Compound; Space group; Case; Method; Atomic volume [A^3/atom]; observed
cesium tungstate; P-3m1; -; r2SCAN meta-GGA; 24.0; -
Ni2Be3Al; P6/mmm; -; r2SCAN meta-GGA; 10.1; -
Mg2NiIrO6; R3; -; r2SCAN+U; 10.2; -
FeSnO2F2; Cmmm; -; r2SCAN+U; 12.3; -
ordered K0.75Li0.25SbO3; R3; -; r2SCAN meta-GGA; 15.3; -
potassium orthovanadate; Pmn21; -; r2SCAN meta-GGA; 18.1; K3VO4 (I-42m): volume = 17.82 Å³/atom (diffraction)
CaNiV2O5; C2221; -; r2SCAN+U; 10.4; -
KAu4In4; I4/m; no spin; r2SCAN meta-GGA; 25.7; -
ordered Sr0.5Ca1.5Si; I-42d; -; r2SCAN meta-GGA; 32.2; -
SrFeZn2H8; P-3m1; -; r2SCAN meta-GGA; 8.8; -
B3Se2S3I; Pnma; non-spin-polarized; r2SCAN+rVV10; 25.1; -
ScZrNi; Fmmm; -; r2SCAN meta-GGA; 18.4; -
CaTeO3; P63mc; -; GGA-PBE; 19.7; CaTeO3 (P-1): volume = 16.45 Å³/atom (275 K, diffraction)
RaCu2S2; Fmmm; -; r2SCAN meta-GGA; 22.9; -
FrPb2FeO6; Pm; -; r2SCAN+U; 20.3; -
Ba2YCu3O8; P4/mmm; -; r2SCAN meta-GGA; 12.3; -